DFT results

MoPd5 [P-62m], (10-10) facet, thickness t = 12.4 Å / N12 (remark: doubtful: it includes the strain energy of another functional's geometry) / surface energy: 1.9 J/m2
Na2WO4 (disodium tungstate) [I41/amd] / r2SCAN meta-GGA / computed widest gap near the Fermi level: 5.588 eV / computed gap between filled and empty levels: 5.588 eV
Sn5BiSe6 [C2/m], In replacing Sn (site 3 of 3), site fraction 1/20 / r²SCAN+rVV10 (remark: doubtful: it includes the strain energy of another functional's geometry) / substitution energy: -0.6 eV
SrCa2Zn2Ga2 [R-3m], (11-20) surface, 6.7 Å film / HSE12 / computed band gap: 0.0 eV
cubic indium(III) arsenide [F-43m], B replacing In, site fraction 1/16 / r²SCAN+D3(BJ) / substitution energy: 1.9 eV
La2Y3 [R-3m], (10-11) facet, thickness t = 9.3 Å / r2SCAN meta-GGA / density of states within about 0.2 eV of the Fermi level: 1.664 states/eV per atom
ordered Hg0.25Zn0.75Te [Pmm2] / DFT-LDA / computed widest gap near the Fermi level: 0.735 eV / computed gap between filled and empty levels: 0.735 eV
Rh8Co [I4/mmm], (100) facet, thickness t = 8.0 Å / HSE06 hybrid DFT (remark: not the ground state; doubtful) / net magnetic moment: 1.5 μB/atom
MgPSe3 [R-3] / HSE06+D3 / lattice constant a: 6.372 Å / lattice constant c: 20.64 Å / density: 4.010 g/cm³ / mean distance to the nearest neighbour: 2.294 Å / mean spacing of the layers: 6.881 Å; vs experimental value: a = 6.392, c = 20.146 Å (295 K, powder X-ray diffraction)
OsIn3 [P42/mnm] / HSE06 hybrid DFT / computed band gap: 0.8 eV
ZrTa3Ga2 [Fmm2], (110) surface, 8.9 Å film / HISS (remark: doubtful: it includes the strain energy of another functional's geometry) / surface energy: 2.6 J/m2
VSn3S4Te4 [P3m1] / r²SCAN+D3(BJ) / density of states within about 0.4 eV of the Fermi level: 0.439 states/eV per atom / spin polarisation near the Fermi level: 27.94 % / largest spin moment on one atom: 1.665 μB
karrooite (MgTi2O5) [Cmcm], S substituting for O (next to 1 Mg and 3 Ti), 1 in 30 / SevenNet-l3i5 (machine-learned potential) / substitution energy: 4.4 eV
Ca2TiPt3Si4 [P-4m2], neutral Ca vacancy, 30-atom cell, from the pure elements / DFT (PBEsol) / formation energy: 3.9 eV
Sc2N [I41/amd], (001) facet, thickness t = 11.8 Å / r²SCAN+rVV10 / work function: 2.9 eV
TiPt5P [P4/mmm], neutral missing Ti atom, 28 atoms per supercell / r2SCAN meta-GGA / mean outward shift of the defect site's first shell of neighbours: -0.005 Å / largest shift of a host atom: 0.017 Å
ordered Sn0.4375Ge0.375Si0.1875 [Pm], Pb replacing Sn (site 1 of 7), site fraction 1/14 / DFT (PBEsol) / substitution energy: 0.6 eV
TaVB4 [P6/mmm], (11-20) surface, 4.6 Å film / optB88-vdW / density of states within about 0.2 eV of the Fermi level: 0.454 states/eV per atom
Sr2In7Ge [P-4m2] / r²SCAN+SOC / density of states within about 0.4 eV of the Fermi level: 0.297 states/eV per atom
Sn2Si5C [Pm] / PET-OMat-S (machine-learned potential) / transverse speed of sound in a polycrystal: 3.268 km/s / elastic Debye temperature: 393.5 K
Al3BNP3 [Cm] / PET-OMAD-S+D3(BJ) (machine-learned potential) / bulk modulus: 109 GPa
NbCo5 [Cmmm] / HSE06 hybrid DFT / computed band gap: 0.0 eV
Mg5RhCu4 [P4/mmm], neutral missing Mg atom (site 3 of 3), 40 atoms per supercell / HSE06 hybrid DFT / density of states within about 0.4 eV of the Fermi level: 0.266 states/eV per atom
ordered Cd0.2Hg0.2Zn0.6Te [R3m], (11-20) facet, thickness t = 8.8 Å / HISS / electron affinity: 3.5 eV